Calculated properties

| crystal | case | theory | calculated widest gap near the Fermi level [eV] | calculated gap between filled and empty levels [eV] | experiment |
|---|---|---|---|---|---|
| stibnite Sb$_2$S$_3$ | $\mathrm{Ge_{S}}$ (2-fold site), on 1 of 24 sublattice sites | HSE06 | 1.277 | 1.277 | undoped Sb2S3 (orthorhombic stibnite, Pnma): band gap 1.7 eV (single crystal, optical absorption) |